LaYSeS in R3m, #160 by r²SCAN → calculated band-gap energy 0.0 eV
YRhIr2B2 in Cmmm, #65 by r²SCAN → calculated band-gap energy 0.0 eV
RbNa2CeCl6 in R3, #146 by HSE → calculated band-gap energy 4.9 eV
RaBrF in P4/nmm by r2SCAN+rVV10 → calculated band-gap energy 5.5 eV
Y7AgS5 in Cmcm, #63 by HSE → calculated band-gap energy 0.0 eV
LaPtO3 in P21/m, #11 by HSE → calculated band-gap energy 0.6 eV
C6H4Cl2CuN2 in P21/c, #14 by r2SCAN+rVV10 → calculated band-gap energy 1.0 eV
Sc6Rh5Au in Cmmm, #65 by r²SCAN → calculated band-gap energy 0.0 eV
SrNpO4 in C2/m, #12 by HSE → calculated band-gap energy 2.7 eV
lanthanum ferrite in Imma, #74 by HSE → calculated band-gap energy 3.7 eV
double half-Heusler Ti2Ni2InSb by HSE → calculated band-gap energy 0.6 eV
MoTeSe in P63mc by r2SCAN+rVV10 → calculated band-gap energy 0.8 eV
2H-tantalum diselenide by HSE → calculated band-gap energy 0.5 eV; vs measured: band gap = 0 eV (a metal, no gap)
Rb2Pb2O3 in I213, #199 by HSE → calculated band-gap energy 2.5 eV
Pt5Zn3 in Cmmm, #65 by r²SCAN → calculated band-gap energy 0.0 eV
CeAgOTe in P4/nmm by HSE → calculated band-gap energy 2.4 eV
C4H11Br2N in Pnma, #62 by HSE → calculated band-gap energy 5.5 eV
NaOsF8 in P4/nmm, #129 by HSE → calculated band-gap energy 2.8 eV
NbCr4Ga in F-43m, #216 by HSE → calculated band-gap energy 0.0 eV
C14H12CuN6O2S2 in P-1 by HSE → calculated band-gap energy 2.9 eV
Sc2OsTl in P4/mmm, #123 by r²SCAN → calculated band-gap energy 0.0 eV
Rh2SiAs in Pmn21, #31 by r²SCAN → calculated band-gap energy 0.0 eV
Bi2TeS5 in Cmcm by HSE → calculated band-gap energy 0.7 eV
C26H36N4O6 in P-1 by HSE → calculated band-gap energy 4.8 eV